Simulation summary

Compound	Symmetry	Theory	Result	lab value
PbHfS₃	Pnma	r²SCAN+rVV10	V/N 23.5 Å³ per atom	volume = 23.40 Å³/atom (diffraction)
Be(CN)2	P42nm	DFT-HSE06	calculated band gap 7.48 eV	-
antiperovskite Ti₃TlC	-	DFT-r2SCAN	V/N 15.3 Å³ per atom	-
Cr₂TeO₆	P4₂/mnm	r²SCAN+U	density ρ 5.79 g/cm^3; formation energy with respect to competing phases -124 meV per atom	-